HSE gives CsClF2 [R-3m, rhombohedral] a computed largest gap near EF of 5.504 eV and a computed energy separation between the highest filled and lowest empty states of 5.504 eV.
HSE predicts that a neutral C interstitial defect in Sr8AuAs5 [I-4, tetragonal] (28-atom host supercell) has a computed largest gap near EF of 0.851 eV and a computed energy separation between the highest filled and lowest empty states of 0.851 eV.
HSE gives a Be substitutional on Si in Ba3SiO5 [I4/mcm, tetragonal] (substituted fraction x = 1/4) a computed largest gap near EF of 3.036 eV, a computed energy separation between the highest filled and lowest empty states of 1.724 eV, a net μ_spin per cell of 2 μB and a max. atomic spin moment ms of 0.419 μB.
HISS gives Zn substituting for Cd in CdHg3Se4 [I-42m] (1 in 4) a computed largest gap near EF of 0.504 eV and a computed energy separation between the highest filled and lowest empty states of 0.504 eV.
HSE predicts that a neutral O interstitial defect in Na2ZrF6 [P-31m, trigonal] (27-atom host supercell) has a computed largest gap near EF of 6.374 eV and a computed energy separation between the highest filled and lowest empty states of 6.374 eV.
r2SCAN+D3(BJ) predicts that a Te substitutional on Se in Hf2PtS5Se [P3m1, trigonal] (substituted fraction x = 1/4) has a computed largest gap near EF of 0.401 eV and a computed energy separation between the highest filled and lowest empty states of 0.401 eV.
r2SCAN+D3(BJ) predicts that TaAt4 [C2/m] has a computed largest gap near EF of 0.361 eV and a computed energy separation between the highest filled and lowest empty states of 0.361 eV.
vdW-DF-cx predicts that a neutral Ba monovacancy (12-fold site) in Ba2Ta2O7 [Cmcm, orthorhombic] (44-atom host supercell) (remark: doubtful: the moment doesn't fit the electron count, so bands are partly filled on this k-mesh) has a computed largest gap near EF of 2.957 eV and a computed energy separation between the highest filled and lowest empty states of 0.000 eV.
PBE0 predicts that Ga substituting for B (site 1 of 2) in BS2 [P21/c] (1 in 16) has a computed largest gap near EF of 4.000 eV and a computed energy separation between the highest filled and lowest empty states of 4.000 eV.
BLYP predicts that a neutral Br self-interstitial in KNaTeBr6 [P312, trigonal] (27-atom host supercell) has a computed largest gap near EF of 1.179 eV and a computed energy separation between the highest filled and lowest empty states of 0.565 eV.
vdW-DF2 predicts that BaAu2SnS4 [C2221, orthorhombic] has a computed largest gap near EF of 0.965 eV and a computed energy separation between the highest filled and lowest empty states of 0.965 eV.
DD-RSH-CAM gives BaCu2O4 [I41/a, tetragonal] a computed largest gap near EF of 2.627 eV and a computed energy separation between the highest filled and lowest empty states of 2.627 eV.
mTASK gives an O substitutional on N (6-fold site) in ZnHfN2 [P3m1, trigonal] (substituted fraction x = 1/18) a computed largest gap near EF of 2.982 eV and a computed energy separation between the highest filled and lowest empty states of 0.000 eV.
TPSS gives a Na substitutional on Mg in beta-NaFeO2-type MgSiN2 (substituted fraction x = 1/8) a computed largest gap near EF of 3.555 eV and a computed energy separation between the highest filled and lowest empty states of 0.000 eV. Measurements on undoped MgSiN2 (Pna21) find a band gap of 5.6 eV (X-ray emission and absorption).
HSE gives Na2CuAs [Cmcm, orthorhombic] a computed largest gap near EF of 1.300 eV and a computed energy separation between the highest filled and lowest empty states of 1.300 eV.
HSE predicts that a neutral Br monovacancy (site 2 of 3) in K2Li3Br5 [C2/m, monoclinic] (30-atom host supercell) has a computed largest gap near EF of 3.874 eV, a computed energy separation between the highest filled and lowest empty states of 1.044 eV, a net μ_spin per cell of 1 μB and a max. atomic spin moment ms of 0.058 μB.
r²SCAN gives a neutral Te monovacancy (site 3 of 4) in MgCd3Se2Te2 [P3m1, trigonal] (48-atom host supercell) a computed largest gap near EF of 0.695 eV and a computed energy separation between the highest filled and lowest empty states of 0.695 eV.
BEEF-vdW gives a neutral As-on-In antisite (next to 4 P) in In4GaP4As [I-4m2, tetragonal] (30-atom host supercell) a computed largest gap near EF of 0.307 eV and a computed energy separation between the highest filled and lowest empty states of 0.307 eV.
HSE gives Bi substituting for Ge in orthorhombic MgGeN2 [Pna21] (1 in 8) a computed largest gap near EF of 1.677 eV, a computed energy separation between the highest filled and lowest empty states of 0.957 eV, a net μ_spin per cell of 1 μB and a max. atomic spin moment ms of 0.245 μB. Experimentally, MgGeN2 (Pna21) has a band gap of 4.28 eV (film, optical transmittance).
r²SCAN predicts that BaZrSiO5 [C2/c, monoclinic] has a computed largest gap near EF of 4.544 eV and a computed energy separation between the highest filled and lowest empty states of 4.544 eV.
HSE predicts that a neutral As-on-P antisite in InAl3PAs3 [Pmm2, orthorhombic] (32-atom host supercell) has a computed largest gap near EF of 1.918 eV and a computed energy separation between the highest filled and lowest empty states of 1.918 eV.
vdW-DF gives a Pb substitutional on Bi in SrBi2O4 [R-3m, rhombohedral] (substituted fraction x = 1/8) a computed largest gap near EF of 1.881 eV and a computed energy separation between the highest filled and lowest empty states of 0.061 eV.
WC predicts that W substituting for Sn in cubic BaSnO3 [Pm-3m] (1 in 8) has a computed largest gap near EF of 0.615 eV and a computed energy separation between the highest filled and lowest empty states of 0.000 eV. In experiments on BaSnO3 (cubic perovskite, Pm-3m), the band gap is 2.99 eV (single crystal, 298 K, indirect, melt-grown, undoped, optical absorption).
evGW0@r2SCAN predicts that a Ru substitutional on Bi in SrBi2O6 [P-31m, trigonal] (doped with 25% ruthenium) has a computed largest gap near EF of 1.581 eV and a computed energy separation between the highest filled and lowest empty states of 1.581 eV. Experiment gives undoped SrBi2O6 (PbSb2O6 type, P-31m) a band gap of 1.93 eV.